CsKGe₂H₆ in #6 (at the lattice parameters of RbKGe₂H₆) was studied in HSE06, where its computed band gap equals 3.0 eV.

PdAu₂Sn₄ in #166 was studied in PBEsol, where its computed band gap equals 0.0 eV.

Within HSE06, SnO₂ in #227 (under uniaxial strain of -3.6% in the [110] direction) is found to have a computed band gap of 3.7 eV. Experiment gives unstrained SnO2 (P42/mnm) a band gap of 3.6 eV (bulk).

NbW3S5Te3 in P3m1 (+3% biaxial strain in the (0001) plane) was studied in HSE06+D3(BJ), where its computed band gap equals 0.0 eV.

Zn₃SnHg₂S₆ in #1 was studied in PBEsol0, where its computed band gap equals 2.1 eV.

PtCoO2 in R-3m (-1.5% uniaxial strain along [0001]) was studied in WC, where its computed band gap equals 0.0 eV. Experiment gives unstrained PtCoO2 (delafossite 3R, R-3m) a band gap of 0 eV (metallic, no gap).

Within HSE06+D3(BJ), Ag₂N₂C₂SO in #6 is found to have a computed band gap of 3.2 eV.

Within HSE06, ScY₂AlGaN₅ in #8 is found to have a computed band gap of 3.2 eV.

Within HSE06, Na₂Se in #194 is found to have a computed band gap of 2.0 eV.

Within HSE06+D3(BJ), ordered GeS₁.₅Se₀.₅ in #6 is found to have a computed band gap of 0.9 eV.

Within AM05, Rh₅Fe in #123 is found to have a computed band gap of 0.0 eV.

ordered Cd₀.₂₅Zn₀.₇₅Te in #121 was studied in DD-RSH-CAM, where its computed band gap equals 2.2 eV.

C₁₄H₁₈Br₂At₂N₂ in #2 was studied in B1WC, where its computed band gap equals 3.5 eV.

Ni₃Au₄ in #139 (under uniaxial strain of +2.4% in the [100] direction) was studied in OFR2, where its computed band gap equals 0.0 eV.

Ca₃N₂ in #194 was studied in DSH, where its computed band gap equals 1.9 eV. Experiment gives Ca3N2 (α, anti-bixbyite, Ia-3) a band gap of 1.55 eV.

Within PBEsol+DMFT, Hf2VAl in P4/mmm is found to have a computed band gap of 0.0 eV.

Within HSE06+D3(BJ), C₃₁H₁₆Br₂N₉ in #2 (under 1.5 GPa) (remark: doubtful: the cell isn't fully relaxed) is found to have a computed band gap of 0.1 eV.

Within TASK, MoO₃ in #63 (biaxially strained by +0.8% in the (100) plane) is found to have a computed band gap of 0.5 eV. Measurements on unstrained MoO3 (Pnma) find a band gap of 2.9 eV.

La3Pt7Pd2 in R-3m was studied in HSE06, where its computed band gap equals 0.0 eV.

Zr₅Al₃ in #140 was studied in GAM, where its computed band gap equals 0.0 eV.

Within r2SCAN+rVV10, TiSe2 in R-3m is found to have a computed band gap of 0.0 eV. When TiSe2 (1T, normal state (1x1x1), P-3m1) is measured, the band gap is 0.08 eV (300 K, ARPES).

Within PBEsol, Ba₂CuNi₃P₈ in #115 (under uniaxial strain of -2.4% in the [110] direction) is found to have a computed band gap of 0.0 eV.

Within HSEsol, NiCuAl in Imma (at 1.5 GPa) is found to have a computed band gap of 0.0 eV.

Mg₃Sn₂S₂Te₃ in #160 was studied in HSE06, where its computed band gap equals 0.3 eV.